Calculated properties

rVV10+U gives MoAg₂Te₄ (space group I4̄2m) a V/N of 31.8 Å³ per atom. HSE12s predicts that MnCoFe (space group Pnma) (uniaxial strain ∥ [010]: -1%) has a V/N of 10.1 Å³ per atom. CHGNet 0.3.0 (machine-learned potential) gives double perovskite NiMoBa₂O₆ (remark: not the ground state) a V/N of 13.7 Å³ per atom. As measured, it has a volume of 13.03 Å³/atom (diffraction). hybrid DFT (HSE06) gives Rh₃CaGe₂ (space group P6/mmm) (uniaxial strain ∥ [0001]: -2%) a V/N of 16.9 Å³ per atom. DFT (PBEsol) gives V₂MgSe₄ (space group Fd3̄m) a V/N of 21.6 Å³ per atom. PET-OMat-S (machine-learned potential) predicts that Ni₂Cu₄Pt (space group P1̄) has a V/N of 12.1 Å³ per atom. PET-OMat-S (machine-learned potential) gives iron monosulfide (space group P6̄m2) (remark: not the ground state) a V/N of 13.7 Å³ per atom. In experiments on FeS (P-62c), the volume is 15.10 Å³/atom (diffraction). DFT (r2SCAN) gives In₂Sc₄BN₇ (space group I4mm) a V/N of 11.4 Å³ per atom. DFT (r2SCAN) predicts that Cd4ZnS5 (space group I-4m2) has a V/N of 24.2 Å³ per atom. PET-OMat-S (machine-learned potential) gives Al₆Zn₂Fe (space group P6̄2m) (+0.5% (0001) biaxial strain) a V/N of 15.2 Å³ per atom. DFT (PBEsol) gives Sn₃TiS₆Se₂ (space group C2) a V/N of 23.1 Å³ per atom. DFT (r2SCAN) gives Ag₂PdSe (space group Cmcm) a V/N of 18.5 Å³ per atom.